ZrSnO4 (Cmmm) by r2SCAN meta-GGA -> ρ 6.056 g/cc, average distance from each atom to its closest neighbor 2.074 angstrom, a-axis lattice constant 6.799 angstrom, b-axis lattice constant 6.866 angstrom, cell parameter along the c axis 3.218 angstrom, ⟨d_NN⟩ (Zr site, 6-fold coordination) 2.098 angstrom
Ir₅Al₃ (#65) by HSE06 hybrid DFT -> calculated bandgap energy 0.00 eV
Ti₂CuB₂ (#65) by DFT-LDA -> mean density of states in a window of roughly ±0.2 eV centred on E_F 0.425 states/eV per atom
MgPbC₄N₄S₄ (#82) by DFT (PBEsol) -> formation enthalpy -0.04 eV per atom
FrRbSeS3 (Cm) by r2SCAN meta-GGA (remark: doubtful: it relaxed to a cell whose proportions differ from the given one's by over 8%) -> mean density of states in a window of roughly ±0.4 eV centred on E_F 0.572 states/eV per atom, highest phonon frequency at q = 0 for the cell used in the calculation 556.7 cm^-1
LiAuSi₂ (#187) by DFT-LDA -> formation enthalpy 0.62 eV per atom
InGa₃As₂SbP (#6) by r2SCAN meta-GGA -> highest phonon frequency at q = 0 for the cell used in the calculation 323.1 cm^-1, ΔE_mix vs. Amm2 InGa₃As₂Sb₂ and Amm2 InGa₃As₂P₂ 26.65 meV atom⁻¹
In₅AlAs₆ (#156), uniaxially strained by -1.5% along [11̄00] by PET-MAD-S 1.6+D3(BJ) (machine-learned potential) (remark: without LO-TO splitting) -> maximum zone-center phonon frequency (no LO-TO splitting) 370 cm^-1
V₄FeW₃ (#229), under +3.6% shear between [110] and [001] by HSE06 hybrid DFT -> min. optical phonon freq. at Γ (imag. as negative) 124.5 cm^-1
TiO₂-II (#60) by DFT-LDA -> calculated bandgap energy 2.63 eV; vs experimental value: TiO2 (Pbcn): band gap = 3.18 eV (powder, nanostructure, valence-loss EELS and UV-VIS diffuse reflectance)
NbGeP (#129) by DFT-LDA (remark: doubtful: it includes the strain energy of another functional's geometry) -> formation enthalpy -0.60 eV per atom
MgLaNO (Pmc21) by HSE06 hybrid DFT -> elastic Debye temperature θ_D 327.1 K
La₂FeZnO₆ (#148), under 15 GPa pressure by PBEsol+DMFT -> largest lasting magnetic moment of any d shell in the paramagnetic regime 1.958 μB, highest instantaneous on-site magnetic moment of the d electrons 2.276 μB
AuAlS₂ (#72) by PET-OMat-S+D3(BJ) (machine-learned potential) -> min. optical phonon freq. at Γ (imag. as negative) 48.81 cm^-1, average lattice thermal conductivity at 300 K 7.127 W m⁻¹ K⁻¹, Tr(κ_L)/3 at 300 K with zero isotopic mass variance 7.179 W m⁻¹ K⁻¹
LaZr₂Ir₂ (#139) by mBEEF -> average volume per atom 22.3 Å³/atom
LuF3 (P-3m1) by HSE06 hybrid DFT -> calculated bandgap energy 9.41 eV
Ag₂SbAlS₄ (#82) by BEEF-vdW -> m_h* (harmonic average over directions) 0.792 m₀
Sc3AsS2Se4 (Cm), +1.5% uniaxial strain along [010] by HSE06+D3(BJ) -> average volume per atom 21.7 Å³/atom
Gd₂La₂ON₃ (#6) by HSE06 hybrid DFT (remark: doubtful: the cell and its end members may not have kept one structure) -> ΔE_mix vs. R3̄m GdLaO₂ and R3̄m GdLaN₂ -72.15 meV atom⁻¹
TaRh₂Cu (#47) by MACE-MPA-0 (machine-learned potential) -> formation enthalpy -0.43 eV per atom
CaMgZn₂Al₂ (#164) by r2SCAN meta-GGA -> average volume per atom 19.8 Å³/atom
TlMgBiBr₆ (#149) by r2SCAN meta-GGA -> m_h* (harmonic average over directions) 1.844 m₀
ZnTaVO6 (P1), +3% biaxial strain in the (001) plane by DFT (PBEsol) -> first-shell Zn bond distance (max.) 1.983 angstrom, strain along the (001) plane normal -1.064 %
VFeCoGa (F-43m), +0.8% biaxial strain in the (001) plane by r2SCAN meta-GGA (remark: doubtful) -> magnetic moment per atom 0.27 μ_B/atom